Computed values

[HSE06@PBE] Cd3S2Se (Cm, No. 8): theoretical energy gap = 1.7 eV
[PET-OMAD-S (machine-learned potential)] GePt2Si (P2_1/m, No. 11), (010) surface, 5.5 Å film: surface energy γ = 1.5 J/m2
[PBE] BaSr2Zr2SnO9 (Cmmm) (remark: doubtful): hole eff. mass (directional harmonic avg.) = 1.214 m₀
[PBE] AlAsGaP (Cm, No. 8), (010) surface, 11.8 Å film: theoretical smallest valence-to-conduction band gap at the same k-point = 1.608 eV
[vdW-DF-C09] Co4Ru (C2/m, No. 12), (001) surface, 10.5 Å film: DOS near E_F (about ±0.2 eV) = 1.559 states/eV per atom, spin polarization around the Fermi energy = -27.60 %, maximum site-projected spin moment = 1.561 μB
[PBE+D3(BJ)] rock-salt NaCl (Fm-3m), (110) surface, 16.1 Å film: ionisation energy = 6.3 eV; vs experiment: NaCl (Fm-3m): ionisation energy = 8.54 eV (photoelectric threshold)
[PET-OMat-S (machine-learned potential)] InAl2P2As (Imm2) (remark: without LO-TO splitting): ω_max(Γ) = 419 cm^-1
[PET-OMat-S (machine-learned potential)] TaMoN2 (P63/mmc), (11-20) surface, 7.3 Å film: surface energy γ = 2.4 J/m2
[r2SCAN] Bi2OSe2, sheet: electron affinity χ = 4.2 eV
[HSE06@PBE] LiAsF6 (R-3), neutral F interstitial, 32-atom cell: theoretical energy of the lowest unoccupied state relative to the highest occupied state = 4.456 eV, total magnetic moment per cell = 1 μB, maximum site-projected spin moment = 0.560 μB
[PBEsol] MnO4V (Cmmm, No. 65), (100) surface, 12.6 Å film: work function φ = 6.2 eV
[r2SCAN] Ge2Si4W3 (I4/mmm, No. 139), neutral Ge-site vacancy, 36-atom cell, from the pure elements (remark: doubtful: it includes the strain energy of another functional's geometry): defect formation enthalpy ΔH_f = 1.8 eV
[r2SCAN] CrGeTe3 (R-3, No. 148): maximum site-projected spin moment = 3.266 μB; vs experiment: ordered moment = 3 μB (layered van der Waals crystal, ferromagnetic, single crystal, for Cr, 10 K, magnetization)
[PBEsol] AlGaNiPd (P4mm, No. 99) (remark: without LO-TO splitting): ω_max(Γ) = 322 cm^-1
[PET-OMat-S (machine-learned potential)] MoN6Ti5 (C2/m, No. 12): E_f = -1.5 eV/atom
[PBE+D3(BJ)] MoSTe (P3m1, No. 156): a = 3.311 Å, c lattice constant = 25.68 Å
[MACE-MPA-0 (machine-learned potential)] NaCuHgI4 (P222): cell volume per atom = 41 A^3/atom
[LDA] Al6Co2Cu3Rh (Cmmm, No. 65) (remark: doubtful): maximum site-projected spin moment = 0.000 μB
[PBE] Cd4O4SbY (P4/mmm, No. 123): cell volume per atom = 18 A^3/atom
[PBEsol] beta-tin-type InSb, (100) surface, 8.7 Å film: surface energy γ = 0.4 J/m2
[PBE] CoNiSi2, (110) film, about 9 Å thick ({110} on the underlying tetragonal axes): DOS near E_F (about ±0.2 eV) = 0.569 states/eV per atom
[PBE0] rhombohedral perovskite AlLaO3, (11-20) surface, 5.4 Å film: theoretical energy gap = 5.9 eV; vs experiment: bulk AlLaO3 (perovskite, R-3c): band gap = 5.6 eV
[PBE] monoclinic Ag2CO3, (001) surface, 4.9 Å film: ionisation energy = 5.8 eV
[LDA] CoFeNi (C2/m, No. 12), (100) surface, 5.9 Å film: surface energy γ = 2.5 J/m2
[PBE] As2CaPd2 (I4/mmm, No. 139), (100) surface, 8.7 Å film (remark: doubtful): DOS near E_F (about ±0.2 eV) = 0.439 states/eV per atom
[PBEsol] LiNaO6Ta2 (R3, No. 146) (remark: doubtful): CBM effective mass = 0.84 m₀
[r2SCAN] HfN4Ti3 (Cmmm, No. 65), Zr-for-Ti substitution (site 1 of 2), 1 in 12: DOS near E_F (about ±0.4 eV) = 0.404 states/eV per atom
[PBE] Al2AsGa2P3 (Pmm2, No. 25): a = 3.936 Å, lattice parameter b = 7.871 Å, c lattice constant = 5.557 Å, calculated density = 3.485 g/cm3, avg. NN distance r_NN = 2.395 Å, average nearest-neighbor distance around Ga (CN = 4) = 2.414 Å
[PBE] AuPdSn2, (10-10) film, about 15 Å thick, with Sb for the outermost Sn (remark: doubtful): DOS near E_F (about ±0.2 eV) = 0.508 states/eV per atom
[PBEsol] GeSeSn2Te2 (P3m1, No. 156), (11-20) surface, 6.4 Å film: surface energy γ = 0.4 J/m2
[revPBE] In5AlN4As2 (Cm), Zn substituting for In (next to 4 N), 1 in 15: theoretical energy of the lowest unoccupied state relative to the highest occupied state = 0.000 eV
[PBE+D3(BJ)] Pt3S2Se4 (P3m1), P substituting for S (site 2 of 2), 1 in 8 (remark: doubtful: the average over energy may be far from the value at the Fermi level itself, and can even change the other way): DOS near E_F (about ±0.4 eV) = 0.219 states/eV per atom